DFT results

Mo2CoNi3Si6 (Pm) by DFT (PBEsol) => volume per atom 13.5 Å³ per atom
tetragonal Ag3PSe4 (I-42m) by r2SCAN meta-GGA => volume per atom 25.1 Å³ per atom
Zn4S3Se (Cm) by DFT (PBEsol) => volume per atom 20.0 Å³ per atom
tetragonal Mg3Au2In (P4/mmm) by r2SCAN meta-GGA => volume per atom 19.3 Å³ per atom
rhombohedral LaBiFe2O6 (R32) by r2SCAN meta-GGA => volume per atom 12.1 Å³ per atom
orthorhombic scandium orthovanadate (Cmcm) by GAM => volume per atom 13.5 Å³ per atom; vs experimental value: ScVO4 (I41/amd): volume 11.79 Å³/atom (296 K, diffraction)
monoclinic Sc2Ga3AlN6 (C2/m) by MACE-MPA-0 (machine-learned potential) => volume per atom 10.1 Å³ per atom
Ba2Ir2Al7In (P2/m) by HISS => volume per atom 21.8 Å³ per atom